Eu2Au6Al3 (R-3c): calculated and measured properties

Lattice constant c. Calculations give 21.95 Å with PBE+U. In the lab it is 21.771 Å (single crystal, powder and single-crystal X-ray diffraction).

Lattice constant a. Calculations give 8.522 Å with PBE+U. Measurements give 8.38 Å (single crystal, powder and single-crystal X-ray diffraction).